Computed values

When ordered Ga0.25Al0.75N (space group P-4m2) (at 10 GPa) is calculated with DFT-PBEsol, the volume is 10.2 Å³ per atom.
When NbMg14Na (space group P-6m2) (under biaxial strain of +3% in the (11-20) plane) is calculated with revPBE, the density of states within about 0.4 eV of the Fermi level is 0.560 states/eV per atom.
We ran PBE+D3(BJ) on beta-Sb2Te3 (space group C2/m) (at 0.5 GPa) and found that its computed band gap is 0.00 eV. In experiments on Sb2Te3 (R-3m) at ambient pressure, the band gap is 0.28 eV.
When MoN (space group P63/mmc) (+1.6% uniaxial strain along [0001]) is calculated with DFT-PBEsol, the density of states within about 0.2 eV of the Fermi level is 0.385 states/eV per atom, the energy relative to the unstrained cell is 5.390 meV/atom and the uniaxial stress, positive in tension is 11.07 GPa.